compound  space group  case  experiment  method  remark  result
Ag1 In6 Ni1 Pd4  I4/mmm  -  -  SevenNet-0 (machine-learned potential)  -  elastic modulus C11 128.7 GPa; elastic modulus C12 87.05 GPa; elastic modulus C13 100.2 GPa; elastic modulus C33 107.8 GPa; elastic modulus C44 -31.44 GPa
Ga₂S₃ (gallium sesquisulfide)  Cm  uniaxial strain ∥ [001]: +1.6%, transverse dimensions constant  -  MACE-MPA-0 (machine-learned potential)  -  energy difference ΔE with respect to the unstrained lattice 0.747 meV per atom; uniaxial stress (tension positive) 0.571 GPa
Br6 Sn1 Tl2  Fm-3m  -  -  r²SCAN  doubtful  hole effective mass (harmonic mean over directions) 1.170 m₀
Al1 In1 Ir2 Mg2 Ti2  P-4m2  under biaxial strain of +0.5% in the (001) plane  -  GW (G0W0@PBEsol)  -  calculated minimum vertical band gap 1.342 eV; 50th-percentile optical transition energy 2.945 eV
Ta₂B (ditantalum boride)  I4/mcm  under biaxial strain of +1.5% in the (001) plane  -  GGA-PBEsol  -  reflectivity at 589 nm 48.63 %; refractive index at 589 nm 3.734; extinction coefficient at 589 nm 2.581; refractive index at 193 nm 2.484; extinction coefficient at 193 nm 2.108
C₆H₈N₈O₈  C2/m  at 1.5 gigapascals  -  HSE06+D3  -  calculated bandgap 1.7 eV
monoclinic calcium pyroniobate  -  -  formation enthalpy -3346 kJ/mol (298.15 K)  LDA  doubtful: it includes the strain energy of another functional's geometry  formation enthalpy -3.3 eV per atom
C4 Ti1 W2 Zr1  C2/m  under biaxial strain of +0.8% in the (001) plane  -  r²SCAN  -  lattice constant a 10.51 angstrom; b 3.136 angstrom; lattice constant c 5.440 angstrom; density ρ 10.43 g/cm^3; ⟨dNN⟩ 2.162 angstrom; min. Ti–1NN distance 2.205 angstrom